Calculated properties

[GW (G0W0 from PBE)] PbSnO2 (space group P4mm): calculated Eg^dir = 2.324 eV
[GGA-PBEsol] Cd2Mg3Se3Te2 (space group R3m): volume per atom = 30 Å^3/atom
[GGA-PBEsol] SbBiN2O (space group Cc), applied [010]–[001] shear of +1.8%: mean nearest-neighbour distance = 2.112 Å, shortest N nearest-neighbour distance = 2.097 Å, d_max from N to its first coordination shell = 2.433 Å
[GGA-PBEsol] Sn2GePb (space group P3m1), -3% strain along [0001], no Poisson relaxation: density of states within about 0.2 eV of the Fermi energy = 0.180 states/eV per atom, mean Fermi velocity ⟨vF⟩ = 3.879 10⁵ m/s, uniaxial stress σ (positive in tension) = -2.635 GPa
[rev-vdW-DF2] SnPtTe4 (space group P2/m): volume per atom = 29 Å^3/atom
[Stillinger-Weber (force field)] zinc-blende CdSe: volume per atom = 28 Å^3/atom [experiment: CdSe (P63mc): volume = 28.05 Å³/atom (diffraction)]
[GGA-PBEsol] CuAuSn8 (space group C222) (remark: doubtful: it includes the strain energy of another functional's geometry): ΔEf = -0.1 eV/atom
[r2SCAN+rVV10] SnTiSe2Te2 (space group P3m1) (remark: doubtful: it includes the strain energy of another functional's geometry): ΔEf = -0.5 eV/atom
[GGA-PBE] antiperovskite Sc3InC (remark: doubtful): density of states within about 0.2 eV of the Fermi energy = 0.147 states/eV per atom
[PET-OMat-S (machine-learned potential)] alpha-CsSO2F, under biaxial strain of -2% in the (001) plane: energy difference ΔE with respect to the unstrained lattice = 1.518 meV atom⁻¹, mean in-plane normal stress in the tension-positive convention = -0.484 GPa
[PET-OMAD-S (machine-learned potential)] CdZn4SSe4 (space group R3m) (remark: without LO-TO splitting): maximum zone-center phonon frequency (no LO-TO splitting) = 315 cm⁻¹
[GGA-PBE] BaPbHf2O6 (space group P4/mmm) (remark: without LO-TO splitting): maximum zone-center phonon frequency (no LO-TO splitting) = 732 cm⁻¹